Simulation summary

Compound, Space group, Case, Theory, Remark, Cell volume per atom [Å³/atom], experimental value
Al3InN6Sc2, "Cm, monoclinic", biaxially strained by -1.5% in the (001) plane, DFT-r2SCAN, -, 10.0, -
Bi2RuFeO6, C2/m, -, MACE-MPA-0 (machine-learned potential), -, 13.1, -
SiV, "F-43m, cubic", -, DFT-r2SCAN, -, 21.4, -
CdMnSSe, "Cm, monoclinic", biaxially strained by -1.5% in the (001) plane, optB88-vdW, -, 25.4, -
In2SeTe, "P4/mmm, tetragonal", -, DFT (LDA), -, 24.8, -
BeS4Zn3, "P3m1, trigonal", biaxially strained by -1% in the (11-20) plane, DFT-r2SCAN, -, 18.1, -
Al2AsGa2N2P, "P2, monoclinic", biaxially strained by +1% in the (001) plane, DFT-PBE, -, 16.2, -
LaRu3Si2, "P6/mmm, hexagonal", biaxially strained by -2.4% in the (0001) plane, DFT-PBE, -, 16.6, unstrained LaRu3Si2 (P63/m): volume = 16.55 Å³/atom (diffraction)
PdPtSi4Ti2, "Pm, monoclinic", -, TPSS, -, 15.3, -
GeSiV2, "Pmmm, orthorhombic", -, PET-OMAD-S (machine-learned potential), -, 13.3, -
aluminum tantalate (AlTaO4), "P-4m2, tetragonal", at 1.5 gigapascals, DFT-PBEsol, -, 9.7, AlTaO4 (C2/m) at ambient pressure: volume = 11.73 Å³/atom (diffraction)
CoIn2Ni, "P4/mmm, tetragonal", biaxially strained by -2.4% in the (001) plane, DFT-r2SCAN, doubtful, 14.9, -